Simulation summary

* AgAsSe2 (space group Pbam): hybrid DFT (HSE06) calculated band-gap energy 0.00 eV; vs lab value: AgAsSe2 (rocksalt (B1), Fm-3m): band gap 0.9 eV
* Sr2ScMoO6 (space group I4/m): DFT (r2SCAN) ρ_calc 5.33 g/cm^3, E_hull (compound itself excluded from the hull) -19 meV atom⁻¹, cohesive energy 6.13 eV/atom, N(EF) 0.29 per eV per atom
* Au2P3 (space group C2/m): DFT (r2SCAN) volume 19.2 Å³ per atom; vs lab value: volume 18.77 Å³/atom (diffraction)
* Ba2RuO5 (space group P4/mmm, No. 123): DFT (r2SCAN) ΔHf -2.10 eV/atom
* LaCo4B (space group P6/mmm, No. 191), double counting: fixed, kelvin: 600: PBEsol+DMFT at 600 K with a fixed double counting, paramagnetic calculated paramagnetic-phase band gap from dynamical mean-field theory 0.0 eV, DMFT mass enhancement 2.3, DMFT Sommerfeld coefficient Cel/T per formula unit 85.7 mJ/(mol K²), max. long-lived local moment mz (DMFT, PM phase) 1.2 μ_B, largest DMFT instantaneous local moment m_inst along the spin quantisation axis 1.73 μ_B
* LiLuI4 (space group P2/c): DFT (r2SCAN) ΔHf -1.46 eV/atom
* WPO4 (space group Amm2, No. 38): DFT (r2SCAN) calculated lowest direct bandgap 1.02 eV
* SrEuSiO4 (space group Cmcm, No. 63): DFT (r2SCAN) volume 14.9 Å³ per atom
* Cs3Sb2Br9 (space group P-3m1): r2SCAN+rVV10 ρ_calc 4.40 g/cm^3, E_hull (compound itself excluded from the hull) -34 meV atom⁻¹, cohesive energy 2.87 eV/atom
* trirutile cobalt tantalate: r2SCAN+U current spin polarization along the optimal direction 0.0 %, max. AM spin splitting 0.00 eV, mean altermagnetic spin-splitting energy ⟨ΔE⟩ 0.000 eV, energy of the lowest non-altermagnetic order relative to the lowest altermagnetic order -3.3 meV per magnetic atom
* Sr2MnAs2 (space group Ibam): r2SCAN+rVV10 volume 26.9 Å³ per atom
* zirconium monoiodide (ZrI) (space group P4/nmm, No. 129): rev-vdW-DF2 total magnetic moment per atom 0.00 Bohr magnetons per atom
* BaAu2SnS4 (space group C222_1, No. 20): DFT-PBE volume 26.8 Å³ per atom
* Mo2Al3 (space group P-3m1, No. 164): DFT (r2SCAN) volume 17.8 Å³ per atom
* NaMnWBr6 (space group P312, No. 149): r2SCAN with spin-orbit coupling in second variation magnetic anisotropy energy density K calculated with the r²SCAN functional -1.03 MJ/m³, E_MCA per magnetic atom from r2SCAN -0.871 meV, μ_orb of the most magnetic atom (r2SCAN) 0.009 μ_B
* RbBaCoH6 (space group F-43m): DFT (r2SCAN) total magnetic moment per atom 0.00 Bohr magnetons per atom
* Ni7O8 (space group Fm-3m): r2SCAN+U+rVV10 total magnetic moment per atom 0.00 Bohr magnetons per atom
* PbNiO3 (space group R3c): r2SCAN+U+rVV10 ΔHf -1.15 eV/atom
* Mn2FeSn3 (space group Cmmm): DFT-PBE maximum local moment m_max 2.33 μ_B, magnetization 0.63 T, absolute value of the spin polarization at EF 46 %, energy of the lowest non-ferromagnetic order relative to the ferromagnetic state 5 meV per magnetic atom
* Sc6BeZnN2 (space group Fm-3m, No. 225): DFT (r2SCAN) volume 16.7 Å³ per atom
* KTcO(PO4) (space group Pna2_1, No. 33): DFT (r2SCAN) (remark: the magnetic order is undecided) maximum local moment m_max 1.51 μ_B, magnetization 0.00 T, energy of the lowest non-ferromagnetic order relative to the ferromagnetic state -144 meV per magnetic atom
* Ca3NpSi4 (space group Pmm2, No. 25): DFT (r2SCAN) maximum local moment m_max 3.93 μ_B, magnetization 0.00 T, absolute value of the spin polarization at EF 0.0 %, energy of the lowest non-ferromagnetic order relative to the ferromagnetic state -9 meV per magnetic atom
* CsCrF4 (space group P-62m, No. 189): r2SCAN+rVV10 incompressibility 40 GPa
* Th7Ge3 (space group P6_3mc, No. 186): DFT (LDA) ΔHf -0.41 eV/atom